Computed values

When Sc4IrCo in P4/mmm is calculated with optPBE-vdW, the volume is 19.7 Å³ per atom. When Hf$_4$SiC$_3$ in P6$_3$/mmc is calculated with PET-OMAD-S (machine-learned potential), the lowest optical phonon at the zone centre (negative if imaginary) is 42.23 cm⁻¹. We ran r²SCAN on Au6InSn in P-6m2 (remark: doubtful: two programs disagree under PBEsol) and found that its reflectance at 589 nm is 71.03 %, its refractive index at 589 nm is 1.585, its extinction coefficient at 589 nm is 3.898 and its refractive index at 193 nm is 1.399. When Cu$_2$GeTe$_3$ in Imm2 is calculated with PET-MAD-S 1.6 (machine-learned potential), the volume is 26.9 Å³ per atom. We ran r²SCAN on ordered Ag$_2$Te$_{0.5}$S$_{2.5}$ in I4/m (at 2.5 GPa) and found that its change in volume is -3.122 %. When rubidium hexafluorouranate(IV) in P$\bar{6}$2m is calculated with LDA+U, the largest spin moment on one atom is 1.675 μB. When XeF$_3$ in P2$_1$/c is calculated with rVV10, the formation energy is -0.73 eV per atom. We ran AM05 on CaNiF$_5$ in Immm (remark: doubtful: it includes the strain energy of another functional's geometry) and found that its formation energy is -2.59 eV per atom. In the lab, C6H10Cl4N4Pt (P-1) at ambient pressure shows a volume of 12.15 Å³/atom (293 K, diffraction). We ran MACE-MPA-0+D3(BJ) (machine-learned potential) on C$_6$H$_{10}$Cl$_4$N$_4$Pt in P-1 (at 6 GPa) (remark: doubtful: it relaxed to a cell whose proportions differ from the given one's by over 8%) and found that its volume is 10.2 Å³ per atom. When Mo$_3$S$_2$Te$_4$ in P3m1 (on the lattice of Sn3S2Te4) is calculated with PBEsol+DMFT, the largest lasting moment of a d shell in the paramagnet is 1.727 μB and the largest instantaneous moment of a d shell is 2.423 μB. When Hf$_3$B$_2$ in P4/mbm is calculated with r²SCAN, the density of states within about 0.2 eV of the Fermi level is 0.906 states/eV per atom, the shear modulus (Hill average) is 98.93 GPa, the Young's modulus (Hill average) is 247.9 GPa, the elastic constant C11 is 290.8 GPa, the elastic constant C12 is 106.9 GPa and the elastic constant C13 is 113.5 GPa. We ran GAM on Mg$_2$Cd$_2$S$_3$Se in Cmm2 and found that its hole mass (harmonic mean over directions) is 0.539 m_e, its shear modulus (Hill average) is 19.22 GPa, its Young's modulus (Hill average) is 50.88 GPa, its Poisson's ratio (Hill average) is 0.324 and its longitudinal speed of sound in a polycrystal is 4.529 km/s.